DFT results

We ran HSE06 on monoclinic ferrous oxide (No. 15) and found that its computed least direct gap is 2.29 eV, its density is 5.85 g/cm³ and its energy above competing phases is -11 meV/atom. Measurements on FeO (wüstite, NaCl type, Fm-3m) find a density of 5.7 g/cm³ (iron-deficient Fe1-xO).
We ran r²SCAN on rock-salt titanium(II) oxide and found that its volume is 9.9 Å³/atom. As measured, it has a volume of 9.89 Å³/atom (diffraction).
When alpha-niobium(IV) oxide is calculated with r²SCAN, the shear modulus is 91 GPa and the Young's modulus is 242 GPa. Experimentally, NbO2 (I41/a) has a shear modulus of 97.19 GPa (tetragonal, 296 K, Hill average from single-crystal constants, ultrasonic pulse).
When a (010) slab of orthorhombic IrNiO4 (No. 65) is calculated with r²SCAN, the work function is 6.83 eV.